TiMo2TaSi4 (space group Pmm2) | DFT-r2SCAN | enthalpy of formation -0.29 eV/atom
MoReS4 (space group No. 187) | MACE-MPA-0 (machine-learned potential) (remark: doubtful: it includes the strain energy of another functional's geometry) | enthalpy of formation -0.59 eV/atom
lithium aluminium oxide (LiAlO2) (space group No. 122) | N12 | enthalpy of formation -2.68 eV/atom [experimental value: LiAlO2 (P41212): formation enthalpy -1190 kJ/mol (298 K, Kubaschewski's thermochemical tables)]
orthorhombic divanadium pentoxide (space group No. 59) | vdW-DF-cx (remark: doubtful: it includes the strain energy of another functional's geometry) | enthalpy of formation -2.55 eV/atom [experimental value: formation enthalpy -1552 kJ/mol (298 K)]
C18H12P4 (space group No. 2) | r²SCAN+D3(BJ) | enthalpy of formation 0.17 eV/atom
MgTaRh2 (space group No. 225) | DFT-HSE06 | enthalpy of formation -0.74 eV/atom
fct iron platinum | DFT-PBEsol | enthalpy of formation -0.21 eV/atom [experimental value: formation enthalpy -45.9 kJ/mol (give or take 0.02)]
Au2CuAs (space group P4/mmm) | DFT-PBEsol | enthalpy of formation 0.08 eV/atom
YNiAg (space group No. 51) | MACE-MPA-0 (machine-learned potential) | enthalpy of formation -0.32 eV/atom
PdCo2Sn4 (space group No. 12) | DFT-PBEsol | enthalpy of formation -0.26 eV/atom
Fe5Pt4Ni4 (space group No. 87) | DFT-r2SCAN (remark: doubtful: it includes the strain energy of another functional's geometry) | enthalpy of formation -0.18 eV/atom
Mg2GaVO6 (space group R3) | DFT-PBEsol | enthalpy of formation -2.46 eV/atom
Mo3TaSe8 (space group P-3m1) | r²SCAN+rVV10 | enthalpy of formation -0.58 eV/atom
ordered Si0.5Ge0.5O2 (space group No. 4) | SevenNet-0 (machine-learned potential) | enthalpy of formation -2.25 eV/atom
ordered Mg0.5Cd0.5GeAs2 (space group No. 1) | DFT-PBEsol | enthalpy of formation -0.14 eV/atom
Zr3PdNi3P4 (space group No. 6) | SOGGA | enthalpy of formation -1.09 eV/atom
lithium orthothiostannate (Li4SnS4) (space group No. 121) | DFT-PBEsol | enthalpy of formation -0.97 eV/atom
PdAu6Al (space group P4/mmm) | DFT-PBEsol | enthalpy of formation -0.17 eV/atom
ordered LaAuAl0.5In0.5Ga2 (space group No. 25) | DFT-r2SCAN | enthalpy of formation -0.72 eV/atom
CoNiCu2 (space group No. 187) | SevenNet-l3i5 (machine-learned potential) | enthalpy of formation 0.08 eV/atom
Ge2Pb9C5 (space group No. 160) | PET-OMAD-S (machine-learned potential) | enthalpy of formation 1.01 eV/atom
C6H14N2O10 (space group P-1) | HSE06+D3(BJ) | enthalpy of formation -0.59 eV/atom
FeMn3Pd3 (space group No. 8) | PET-OMat-S (machine-learned potential) (remark: not the ground state) | enthalpy of formation -0.02 eV/atom
SnHfMoSe6 (space group No. 156) | optPBE-vdW (remark: doubtful: it includes the strain energy of another functional's geometry) | enthalpy of formation -0.63 eV/atom